Task: estimate the DFT-LDA result for α-Zr [P63/mmc].
Answer: a-axis lattice constant 3.155 angstrom and c 5.073 angstrom
When it is measured, a = 3.23, c = 5.13 Å (hexagonal).

Task: estimate the GGA-PBE result for Nb_{Sn} in SnSi3CGe3 [Cm] (1 in 4).
Answer: a-axis lattice constant 7.756 angstrom, unit-cell parameter b 7.539 angstrom, c 6.599 angstrom, d_avg (doped site to nearest atom) 2.158 angstrom and lattice volume change on a per-atom basis -1.015 %

Task: estimate the PBE+D3(BJ) result for P substituting for S in Janus SnSSe [P3m1] (1 in 9).
Answer: a-axis lattice constant 3.779 angstrom, c 5.642 angstrom, doped-site bond distance d_avg, averaged over the 3 nearest neighbours 2.630 angstrom and lattice volume change on a per-atom basis -2.714 %

Task: estimate the r²SCAN result for AlGa2As3 [Cmc21].
Answer: a-axis lattice constant 11.99 angstrom, unit-cell parameter b 6.922 angstrom, c 6.590 angstrom, ρ_calc 4.749 g/cm3, mean nearest-neighbor separation 2.452 angstrom and minimum distance between any two atoms 2.452 angstrom

Task: estimate the rev-vdW-DF2 result for Nb_{W} in ordered W0.5Mo0.5Se2 [P-3m1] (1 in 6).
Answer: a-axis lattice constant 3.319 angstrom, c 25.96 angstrom, doped-site bond distance d_avg, averaged over the 6 nearest neighbours 2.579 angstrom and lattice volume change on a per-atom basis 0.334 %

Q: What does GGA-PBE give for PdBiSb [P-1]?
A: The a-axis lattice constant is 4.230 angstrom, the unit-cell parameter b is 5.587 angstrom, the c is 6.804 angstrom, the ρ_calc is 9.719 g/cm3, the mean nearest-neighbor separation is 2.806 angstrom and the minimum distance between any two atoms is 2.761 angstrom.

Q: What does GGA-PBEsol give for Ga2AlN2As [P3m1]?
A: The a-axis lattice constant is 3.342 angstrom and the c is 8.757 angstrom.

Q: What does PBE+D3(BJ) give for CdCl2 [R-3m]?
A: The a-axis lattice constant is 3.858 angstrom and the c is 17.46 angstrom.
Measurements on it find a = 3.854 Å (CdCl2 type).

Task: estimate the GGA-PBE result for CsAuBr3 perovskite [I4/mmm].
Answer: a-axis lattice constant 7.935 angstrom, c 11.81 angstrom, ρ_calc 5.089 g/cm3 and mean nearest-neighbor separation 2.802 angstrom
As measured, it has a = 7.787 Å (tetragonal distorted perovskite, single crystal, 298 K, single-crystal X-ray diffraction).

Task: estimate the r²SCAN result for C15 ZrW2.
Answer: a-axis lattice constant 7.636 angstrom
As measured, ZrW2 (Fd-3m) has a = 7.621 Å (C15).

Task: estimate the GGA-PBEsol result for CuAu-ordered CuGaSe2.
Answer: a-axis lattice constant 3.922 angstrom, c 5.586 angstrom, ρ_calc 5.628 g/cm3, mean nearest-neighbor separation 2.389 angstrom and average distance from Ga to its 4 nearest neighbors 2.445 angstrom
When CuGaSe2 (chalcopyrite, I-42d) is measured, the density is 5.56 g/cm³.

Q: What does GGA-PBE give for AlAs?
A: The a-axis lattice constant is 5.729 angstrom.
In experiments on AlAs (F-43m), a = 5.66 Å (298 K).

Task: estimate the PBE+D3(BJ) result for As2Se3 [C2/m].
Answer: a-axis lattice constant 13.24 angstrom, unit-cell parameter b 3.748 angstrom, c 9.278 angstrom, ρ_calc 5.610 g/cm3, mean nearest-neighbor separation 2.538 angstrom and conventional-cell β 96.00 degrees
Experimentally, As2Se3 (C2/m) has a = 13.37, b = 3.73, c = 9.31 Å (powder, diffraction, on the paper's own axes). Experimentally, As2Se3 (amorphous, glass) has a density of 4.64 g/cm³.

Q: What does GGA-PBE give for AlGaS3 [R3c]?
A: The a-axis lattice constant is 6.139 angstrom, the c is 16.63 angstrom, the ρ_calc is 3.542 g/cm3, the mean nearest-neighbor separation is 2.398 angstrom and the average distance from Al to its 6 nearest neighbors is 2.433 angstrom.

Task: estimate the GGA-PBEsol result for LaYO3 [P3m1].
Answer: a-axis lattice constant 3.784 angstrom and c 17.70 angstrom

Q: What does rev-vdW-DF2 give for Ga2TeSe [R3m] (under -1.2% of biaxial strain in the (0001) plane (on the ordered crystal's own axes))?
A: The a-axis lattice constant is 3.913 angstrom and the c is 24.81 angstrom.

Task: estimate the r²SCAN result for Al_{Si} in WSiC2 [P63mc] (1 in 8).
Answer: a-axis lattice constant 3.124 angstrom, c 11.15 angstrom, doped-site bond distance d_avg, averaged over the 4 nearest neighbours 2.025 angstrom and lattice volume change on a per-atom basis 1.016 %

Q: What does GGA-PBE give for P_{S} (site 4 of 6) in MgZn5S6 [P3m1] (1 in 18)?
A: The a-axis lattice constant is 3.869 angstrom, the c is 19.19 angstrom, the doped-site bond distance d_avg, averaged over the 4 nearest neighbours is 2.446 angstrom and the lattice volume change on a per-atom basis is 0.468 %.

Q: What does GGA-PBEsol give for Ga substituting for Zn in CdZnO2 [P3m1] (1 in 9)?
A: The a-axis lattice constant is 3.364 angstrom, the c is 5.646 angstrom, the doped-site bond distance d_avg, averaged over the 4 nearest neighbours is 1.897 angstrom and the lattice volume change on a per-atom basis is 0.212 %.

Task: estimate the GGA-PBEsol result for ordered CsGaBr1.5Cl1.5 [Fmm2].
Answer: a-axis lattice constant 10.38 angstrom, unit-cell parameter b 10.85 angstrom, c 10.65 angstrom, ρ_calc 4.163 g/cm3, mean nearest-neighbor separation 2.750 angstrom and minimum distance between any two atoms 2.385 angstrom

Q: What does GGA-PBE give for alpha-ThSi2-type LaSi2 [I41/amd]?
A: The a-axis lattice constant is 4.337 angstrom and the c is 13.87 angstrom.
In experiments on LaSi2 (I41/amd), a = 4.272, c = 13.72 Å (ThSi2 type).

Q: What does r²SCAN give for In3Al2PAs4 [Cm]?
A: The a-axis lattice constant is 7.208 angstrom, the unit-cell parameter b is 4.162 angstrom and the c is 17.24 angstrom.

Q: What does GGA-PBEsol give for γ-TiFeH2 [Cmmm] (remark: doubtful)?
A: The a-axis lattice constant is 6.039 angstrom, the unit-cell parameter b is 6.917 angstrom and the c is 2.756 angstrom.

Task: estimate the GGA-PBEsol result for Zn_{Fe} in FeCo2Ni [P4/mmm] (12.5% Zn).
Answer: a-axis lattice constant 3.474 angstrom, c 3.519 angstrom, doped-site bond distance d_avg, averaged over the 12 nearest neighbours 2.489 angstrom and lattice volume change on a per-atom basis 0.341 %